Calculated properties

formula & symmetry & case & functional & remark & result & experimental value \\
\hline
Zn5S3Se2 & R3m & - & PBEsol+D3(BJ) & - & hole mass (harmonic mean over directions) 0.356 m_e & - \\
GaAs & - & -0.8% uniaxial deformation along [110] & PBE & - & volume 23.6 Å³/atom & unstrained GaAs (F-43m): volume = 22.59 Å³/atom (diffraction) \\
SiH & P-3m1 & - & r2SCAN+rVV10 & - & shear modulus (Hill average) 20.81 GPa; Young's modulus (Hill average) 49.35 GPa; elastic constant C11 124.6 GPa; elastic constant C12 32.40 GPa; elastic constant C13 6.58 GPa & - \\
monoclinic Rb$_2$GeS$_3$ & C2/m & +1% biaxial strain in (100), no Poisson relaxation & PBE & - & energy relative to the unstrained cell 0.113 meV/atom; mean in-plane stress, positive in tension 0.316 GPa & - \\
monoclinic HfZrTiSiO$_8$ & P2 & -1% isotropic strain within the (100) plane & r2SCAN & doubtful & hole mass (harmonic mean over directions) 2.712 m_e & - \\
trigonal AlBN$_2$ & P-3m1 & P = 0.5 GPa & PBE+D3(BJ) & - & mean electron effective mass 0.81 m_e & - \\
rhombohedral KNbO3 & R3m & - & PBEsol & - & shear modulus (Hill average) 46.63 GPa; Young's modulus (Hill average) 125.3 GPa; Poisson's ratio (Hill average) 0.343; longitudinal speed of sound in a polycrystal 6.474 km/s; transverse speed of sound in a polycrystal 3.164 km/s; elastic Debye temperature 451.9 K & - \\
triclinic AgTlSTe & P1 & - & PBE & - & volume 31.1 Å³/atom & - \\
Al2SbBi & R3m & - & MACE-MPA-0 (machine-learned potential) & without LO-TO splitting & highest zone-center phonon frequency 267 cm-1 & - \\
macedonite (PbTiO$_3$) & - & fixed BaTiO$_3$ cell & GW (G0W0 from PBE) & - & calculated band gap 3.35 eV & - \\
trigonal AlB$_3$N$_3$P & P3m1 & - & PBE+D3(BJ) & - & calculated band gap 0.64 eV & - \\
orthorhombic Rb$_2$Co$_3$S$_4$ & Fmmm & - & PBEsol & doubtful & mean electron effective mass 3.20 m_e & - \\
monoclinic Gd$_2$RuSn$_2$ & C2/m & - & PBE+U & - & volume 25.2 Å³/atom & - \\
orthorhombic HfTiB$_2$ & Pmc2$_1$ & -4.5% isotropic strain within the (001) plane & PBE & - & volume 11.1 Å³/atom & - \\
trigonal InGa$_3$P$_3$As & P3m1 & - & PET-OMAD-S (machine-learned potential) & - & shear modulus (Hill average) 37.35 GPa; Young's modulus (Hill average) 95.03 GPa; elastic constant C11 121.6 GPa; elastic constant C12 50.36 GPa; elastic constant C13 32.89 GPa; elastic constant C33 150.3 GPa & - \\
Cr2F5 & C2/c & -2.25% uniaxial strain along [010] & HSEsol & - & calculated band gap 2.09 eV & - \\